First-principles data

Compound  Space group  Functional  Remark  net spin moment [Bohr magnetons per atom]  experimental value
BrNaO₄  I4₁/a, tetragonal  r2SCAN  -  0.00  -
tetragonal Rb<sub>2</sub>ZnGeSe<sub>4</sub>  No. 121  r²SCAN+rVV10  -  0.00  -
LiCd2Te2F13  C2  r²SCAN+D4  -  0.00  -
orthorhombic YTe<sub>3</sub>  No. 63  rev-vdW-DF2  -  0.00  -
tetragonal Ag<sub>5</sub>(AsO<sub>4</sub>)<sub>2</sub>  No. 81  r2SCAN  -  0.06  -
monoclinic FeNbO<sub>4</sub>  No. 12  PBE  -  0.00  -
orthorhombic Y<sub>2</sub>SeBr<sub>3</sub>  No. 44  rev-vdW-DF2  -  0.00  -
rhombohedral SiF  No. 166  r²SCAN+rVV10  -  0.00  -
tetragonal ThCuGa  No. 109  PBEsol  -  0.00  -
SmRuSi  P4/nmm  PBE  4f moments left out  0.00  saturation moment per atom 0.05 μB (magnetization)
IrPS  Pca21  r²SCAN+rVV10  -  0.00  -
stannite Cu2CdSiTe4  I-42m  HSEsol  -  0.00  -
tetragonal Be<sub>4</sub>P<sub>2</sub>Se  No. 119  r²SCAN+rVV10  -  0.00  -
orthorhombic ordered HgI<sub>1.5</sub>Br<sub>0.5</sub>  No. 25  r²SCAN+D3  -  0.00  -
Nb(BF4)F4  Cmcm  r2SCAN  -  0.00  -
zinc blende CoO  -  r²SCAN+U+rVV10  -  0.00  -